DFT results

revPBE predicts that PdFe2Co [P-6m2, No. 187] has a N(E) within ~0.2 eV of E_F of 1.218 states/eV per atom, an average v_F of 2.359 10⁵ m/s, a DOS spin polarization near E_F of -74.47 % and a maximum spin magnetic moment on a single atom of 2.679 Bohr magnetons.
DFT (PBE) gives CuO [P4_2/mmc, No. 131] (+3% biaxial strain in the (100) plane) a N(E) within ~0.2 eV of E_F of 0.552 states/eV per atom and an average v_F of 3.011 10⁵ m/s.
MACE-MPA-0 (machine-learned potential) gives CoNiSi4 [R-3m] (+1.5% uniaxial strain along [11-20]) an energy relative to the unstrained structure of 1.702 meV/atom and a uniaxial normal stress (compression negative) of 2.757 GPa.
HSE06@PBE predicts that OsPSb [Pmn2_1, No. 31] has a computed VBM–CBM gap of 0.8 eV.
DFT (PBEsol) predicts that AgCuPdIn [F-43m] has a N(E) within ~0.2 eV of E_F of 0.328 states/eV per atom, an average v_F of 11.11 10⁵ m/s, a single-crystal elastic constant C11 of 134.7 GPa, a single-crystal elastic constant C12 of 138.8 GPa and a single-crystal elastic constant C44 of 66.19 GPa.
AM05 predicts that YAlN2 [R-3m] (remark: without LO-TO splitting) has a highest optical phonon frequency at Γ of 617 cm^-1.
DFT (PBEsol) gives Cs2AgGaCl6 [P4/mmm, No. 123] (at 1 GPa) a N(E) within ~0.2 eV of E_F of 0.108 states/eV per atom.
MACE-MPA-0 (machine-learned potential) predicts that a nanosheet of SnReS4 has a ΔH_f of -0.2 eV atom⁻¹.
hybrid DFT (HSE06) predicts that Tl3CeF6 [Fm-3m, No. 225] (at 1 GPa) has a maximum spin magnetic moment on a single atom of 0.904 Bohr magnetons.
DFT (PBE) predicts that Sn2ZrGeO8 [Pmm2] has a volume per atom of 12 Å³ per atom.
DFT (PBE) predicts that AlNb [P4/mmm] has a density of 5.910 g/cm3, an average nearest-neighbor distance of 2.829 Å, a length of lattice vector a of 2.829 Å, a unit-cell edge length c of 4.208 Å and a ⟨d_NN⟩ (Nb site, 12-fold coordination) of 2.879 Å.
PET-OMat-S (machine-learned potential) predicts that ZnFeO2 [P4/mmm, No. 123] has a single-crystal elastic constant C11 of 284.6 GPa, a single-crystal elastic constant C12 of 192.1 GPa, a single-crystal elastic constant C13 of 25.58 GPa, a single-crystal elastic constant C33 of 186.7 GPa and a single-crystal elastic constant C44 of -24.40 GPa.
PET-MAD-S 1.6+D3(BJ) (machine-learned potential) predicts that WMoSe4 [P-6m2] (-1.5% biaxial strain in the (0001) plane) has a volume per atom of 20 Å³ per atom.
DFT (PBE) predicts that MnCoPt2 [Pmmm, No. 47] has a computed VBM–CBM gap of 0.0 eV.
PET-OMAD-S (machine-learned potential) gives K3TaO8 [I-42m, No. 121] (-1.6% biaxial strain in the (001) plane) a volume per atom of 15 Å³ per atom.
As measured, TiO2 (anatase, I41/amd) has a smallest direct gap of 3.5 eV. DFT (LDA) predicts that baddeleyite TiO2 has a computed minimum direct energy gap of 2.229 eV.
DFT (PBEsol) gives BaPbZr2O6 [P4/mmm, No. 123] a computed VBM–CBM gap of 3.3 eV.
PBEsol0 gives ε-CoSi (+1% biaxial strain in the (001) plane) a computed minimum direct energy gap of 0.802 eV.
DFT (PBE) gives Zr2TiSiO8 [I-4m2, No. 119] (+1% biaxial strain in the (001) plane) a (001) out-of-plane strain of -0.645 %.
PBE+D3(BJ) predicts that VSn2S3Se3 [P3m1] (-2% biaxial strain in the (0001) plane) has a length of lattice vector a of 3.545 Å, a unit-cell edge length c of 17.78 Å, a density of 5.335 g/cm3, an average nearest-neighbor distance of 2.554 Å, a minimum first-shell coordination distance d_min of S of 2.550 Å and a d_max from S to its first coordination shell of 2.555 Å.
In experiments on CuInTe2 (I-42d), the bulk modulus is 45.4 GPa. DFT (PBE) gives CuInTe2 [P4/mmm, No. 123] a bulk modulus B of 53 GPa.
DFT (PBEsol) gives CaSnO2 [P4mm] a volume per atom of 17 Å³ per atom.
MACE-MPA-0 (machine-learned potential) gives AgAlAs2P2 [C2, No. 5] (at 1.5 GPa) a volume per atom of 21 Å³ per atom.
DFT (PBE) predicts that CaMgAsI [Pmm2] has a conduction-band effective mass of 0.21 mₑ.
PET-OMAD-S (machine-learned potential) gives WMo3Ir2Pt2 [Pmm2, No. 25] (+3.6% uniaxial strain along [010]) a volume per atom of 15 Å³ per atom.
r2SCAN+D3(BJ) gives KLiSe [P4/nmm] (-0.8% uniaxial strain along [100]) a minimum optical phonon frequency ω_min at the Γ point (imaginary modes negative) of 93.79 cm^-1, a relative permittivity ε_r (electronic contribution, averaged over directions) of 3.731 and a direction-averaged n(0) of 1.932.
LDA (VWN) predicts that GeBiSb3S7 [P3m1] has a computed minimum direct energy gap of 0.307 eV.
DFT (PBEsol) gives La2PdCuSb4 [P-4m2, No. 115] (+3% biaxial strain in the (001) plane) a computed VBM–CBM gap of 0.0 eV.
DFT (PBEsol) gives W2CrReO12 [Imm2] (remark: doubtful) a N(E) within ~0.4 eV of E_F of 0.184 states/eV per atom and a DOS spin polarization near E_F of 29.20 %.
PET-OMat-S (machine-learned potential) predicts that β-CuGaO2 has a minimum optical phonon frequency ω_min at the Γ point (imaginary modes negative) of 64.24 cm^-1.
In the lab, Si (Fd-3m) shows a volume of 20.02 Å³/atom (300 K, diffraction). DFT (PBE) predicts that Si-II has a volume per atom of 15 Å³ per atom.
DFT (PBE) predicts that RbPb2PBr2 [P-6m2, No. 187] (-2% biaxial strain in the (0001) plane) has a volume per atom of 33 Å³ per atom.